DFT results

- tetragonal Cu1 Pt1 Zr4 (#97), ε_biax = -1% in the (100) plane: DFT-r2SCAN DOS within ~0.2 eV of EF 0.994 states/eV per atom, energy relative to the unstrained structure 1.822 meV/atom, average in-plane stress (σxx + σyy)/2 (tensile > 0) -1.398 GPa
- cinnabar-type HgO, ε_biax = -0.75% in the (10-10) plane: vdW-DF-C09 energy relative to the unstrained structure 0.461 meV/atom, average in-plane stress (σxx + σyy)/2 (tensile > 0) -0.668 GPa
- orthorhombic As5 B2 Ga3 (#44): DFT-PBEsol calculated min. direct gap 0.580 eV
- monoclinic As1 In4 N2 P1 (#8): MACE-MPA-0 (machine-learned potential) heat of formation 0.05 eV per atom
- Cd3SeTe2 (P-3m1): rev-vdW-DF2 calculated Eg 0.00 eV
- TiNi6Bi (P4/mmm): MACE-MPA-0 (machine-learned potential) average volume per atom 12.9 Å3/atom
- monoclinic C2H6Hg (#14), at p = 0.5 GPa: rVV10 calculated min. direct gap 3.976 eV
- rhombohedral Cu5 Ni2 (#166): EAM (force field) G_Hill 60.61 GPa, modulus of elasticity (Hill average) 158.8 GPa, elastic constant C11 248.2 GPa, elastic constant C12 99.63 GPa, elastic constant C13 77.22 GPa, elastic constant C33 249.7 GPa
- orthorhombic Si3 Ti2 Zr3 (#63), ε_biax = +1% in the (100) plane: DFT-r2SCAN DOS within ~0.4 eV of EF 0.824 states/eV per atom
- triclinic Au4 Fe1 Mn1 Pd3 (#2), ordered P-1 structure with 67% unlike-atom pairs: DFT-PBEsol heat of formation -0.09 eV per atom
- C20H17ClN2O4 (P1): HSE06+D3 cell parameter a 5.516 Å, unit cell dimension b 8.984 Å, c-axis length 9.366 Å, crystal density 1.480 g/cm^3, average nearest-neighbor distance 1.159 Å, d_min(H–first shell) 1.030 Å [experiment: a = 5.711, b = 9.011, c = 9.451 Å (single crystal, 296 K, single-crystal X-ray diffraction, on the paper's own axes)]
- rhombohedral Al4 Pt2 V1 (#166): MACE-MPA-0 (machine-learned potential) (remark: not the ground state) bulk modulus K 156 GPa